Simulation summary

At the PBEsol level, a (010)-oriented surface of orthorhombic CaPtGa [Pnma, no. 62] (8.8 Å thick) shows a work function of 3.62 eV.
At the PBEsol level, a (100) film of RuCo2 (about 9 Å thick ({10-12} on the underlying hexagonal axes), with Al for the outermost Co) shows a work function of 4.48 eV.
At the PBEsol level, the (101) surface of RuNi [P4/mmm] (4.2 Å film) shows a work function of 5.27 eV.
At the PBE level, a film, in (001) orientation, of YAs (approximately 12 Å thick, with Lu on the outermost Y sites) shows a work function of 4.14 eV.
According to PBEsol, a (010)-oriented surface of monoclinic Ge₂Sb₂Te₅ [Cm, no. 8] (9.0 Å thick) has a work function of 4.69 eV. In experiments on Ge2Sb2Te5 (metastable rock salt, Fm-3m), the work function is 5.1 eV (film, (111) face, laser photoemission).
According to PBEsol, a neutral Br_I center in a sheet of La₂C₂IBr (24-site supercell) has a work function of 4.73 eV.
At the r2SCAN level, a (112̄0)-oriented surface of Ti₂InC MAX phase (6.2 Å thick) shows a work function of 3.52 eV.
At the PBE level, a film, in (101̄0) orientation, of Sc₂Pb (approximately 9 Å thick, with Hf on the outermost Sc sites) shows a work function of 3.90 eV.
At the r2SCAN level, a (110)-oriented surface of monoclinic TiTaSi₄ [C2/m, no. 12] (6.9 Å thick) shows a work function of 3.63 eV.
At the PBE+D3(BJ) level, an isolated sheet of 2H-TaS₂ (4L) shows a work function of 5.96 eV. In experiments on TaS2 (P63/mmc), the work function is 5.6 eV.
According to PBEsol, a (010)-oriented surface of orthorhombic HfWO₄ [Cmmm, no. 65] (6.9 Å thick) has a work function of 3.83 eV.
At the revPBE level, a film, in (110) orientation, of CuSe (ca. 8 Å thick) shows a work function of 5.43 eV.